Formula, Space group, Case, Functional, Valence band maximum below the vacuum level [eV], lab value
Al3Ga2P3As2, #8, "(010)-oriented surface, 5.9 Å thick film", PBE, 5.34, -
rhombohedral Bi, #166, "(0001)-oriented surface, 3.9 Å thick film", PBEsol+SOC, 4.06, -
orthorhombic GeSe, -, "2D slab, 4-layer", LDA, 4.74, "GeSe (orthorhombic (GeS-type, Pnma)): ionisation energy = 5.47 eV (photoemission)"
LiCa4GaAs4, Cm, "(010) surface, 8.5 Å film", PBE+D3(BJ), 3.81, -